(110)-oriented GaAs surface, 10.0 Å film
functional: PBEsol+D3(BJ)
calculated minimum vertical band gap: 1.004 eV
experimental value: bulk GaAs (zincblende, F-43m): band gap = 1.42 eV (298 K)

Al3V3N8 [P-6], carbon at the nitrogen position (C_N) (next to 3 V), 12.5% C
functional: r2SCAN
remark: doubtful: the average over energy may be far from the value at the Fermi level itself, and can even change the other way
N(E) within ~0.4 eV of E_F: 0.104 states/eV per atom

Mg3ZnO4 [Pm-3m], neutral Mg vacancy, 32-atom cell, from the pure elements
functional: LDA
remark: doubtful: it includes the strain energy of another functional's geometry
defect formation energy: 8.52 eV

(11-20)-oriented In2AlSb3 surface [P3m1], 9.1 Å film
functional: PBE
valence band maximum below the vacuum level: 4.51 eV

InGaAl2O6 [Cm]
functional: PBEsol
average volume per atom: 10.8 Å³/atom

HfTiO4 [P21], neutral Ti vacancy, 24-atom cell
functional: PBEsol
mean outward relaxation of the nearest neighbours around the defect: 0.188 angstrom
largest atomic shift in the host crystal: 0.355 angstrom

HfSi, (100)-oriented film, about 14 Å thick
functional: PBE
N(E) within ~0.2 eV of E_F: 0.484 states/eV per atom

Ti2TaNbRu4 [P4/mmm], neutral ruthenium antisite on the titanium site (Ru_Ti) (site 2 of 2), 32-atom cell, from the pure elements
functional: PBEsol
defect formation energy: 1.44 eV

Al2CS [R3m]
functional: PBEsol
average volume per atom: 15.8 Å³/atom

ScSbSe2Te [R3m], 2D sheet, 2 layers
functional: HSE06
remark: doubtful: the step to a band edge, which was taken from another method's bands, may not hold here
calculated band gap: 0.00 eV

CuHFCl [R3m], 2D sheet, 4 layers
functional: PBE+D3(BJ)
remark: doubtful
WF: 9.57 eV

ThSb2 [Cmme], neutral boron interstitial (B_i), under +1.5% of biaxial strain in the (110) plane, 24-atom cell
functional: r²SCAN+rVV10
N(E) within ~0.4 eV of E_F: 0.311 states/eV per atom

Nb2CS2 [R-3m], sheet, 1 layer
functional: PBE+D3(BJ)
average nearest-neighbor distance: 2.329 angstrom
z_max − z_min of the atomic positions: 5.660 angstrom
a: 3.248 angstrom

InGaMgO4 [R3m]
functional: PBEsol
theoretical density: 5.542 g/cm³
average nearest-neighbor distance: 1.988 angstrom
average distance between Mg and its 4 nearest neighbours: 1.984 angstrom

WMoTe4 [C2/m], 2D sheet, 2 layers
functional: r2SCAN
valence band maximum below the vacuum level: 4.86 eV

Ga2PAs [F-43m], neutral phosphorus antisite on the gallium site (P_Ga) (next to 4 P), 32-atom cell
functional: PBEsol
remark: doubtful
M_tot per cell: 0.189 μ_B
maximum spin magnetic moment on a single atom: 0.024 μ_B

Zn3Cd2HgS6 [P1]
functional: Stillinger-Weber (force field)
modulus of rigidity (Hill average): 28.69 GPa
Young's modulus (Voigt–Reuss–Hill average): 75.72 GPa
ω_max(Γ) of the simulation cell: 451.5 cm^-1
E_mix (ref. ZnHgS2 and ZnCdS2, both Cm): 0.046 meV/atom
Poisson's ratio (Voigt–Reuss–Hill average): 0.320
longitudinal sound velocity v_l (polycrystalline): 4.623 km/s

Si3GeSn2 [Imm2]
functional: PBEsol
remark: without LO-TO splitting
top zone-centre optical mode: 428 cm^-1

W4SeTe7 [P3m1], Sb substituting for W (site 2 of 4), 1 in 12
functional: rVV10
substitution energy: 2.70 eV

Ga2NP [P3m1], (11-20) surface, 3.5 Å film
functional: WC
remark: doubtful: it includes the strain energy of another functional's geometry
surface energy γ: 0.51 J m-2

Mo4STe7 [Pm], 2D sheet, 1 layer
functional: PBE+D3(BJ)
E_form: -0.24 eV per atom

(010)-oriented YScInN3 surface [Imm2], 7.1 Å film
functional: PET-OMAD-S (machine-learned potential)
surface energy γ: 1.01 J m-2

PdNiSi2 [P21/m], In substituting for Pd, 1 in 8
functional: PBE
N(E) within ~0.4 eV of E_F: 0.363 states/eV per atom

In2GaAs2Sb [P3m1], neutral missing antimony atom (v_Sb), 24-atom cell
functional: r2SCAN
N(E) within ~0.4 eV of E_F: 0.135 states/eV per atom

(100)-oriented FeCoNi surface [I4mm], 3.7 Å film
functional: PBEsol
surface energy γ: 2.74 J m-2

(100)-oriented PbSnOF2 surface [Pmmn], 15.9 Å film
functional: PBEsol
valence band maximum below the vacuum level: 5.91 eV

YLuTaNbO8 [P2]
functional: LAK
CBM effective mass: 3.57 m0

orthorhombic GeS [Pnma], sheet, 1 layer
functional: LDA
EA: 3.52 eV
experimental value: GeS (Pnma): electron affinity = 4.11 eV (photoemission ionisation energy minus band gap)

Ge3N4 [I-43d], gallium at the germanium position (Ga_Ge), 1 in 12
functional: PBEsol
substitution energy: 0.64 eV

(010)-oriented WMo surface [Cmmm], 9.0 Å film
functional: PET-MAD-S 1.6 (machine-learned potential)
surface energy γ: 3.25 J m-2

Mg4PdZn [C2/m], (100) surface, 10.0 Å film
functional: PBE
N(E) within ~0.2 eV of E_F: 0.346 states/eV per atom

wurtzite SiC
functional: r2SCAN
E_form: -0.36 eV per atom
experimental value: SiC (cubic, beta, F-43m): formation enthalpy = -65.3 kJ/mol (298.15 K)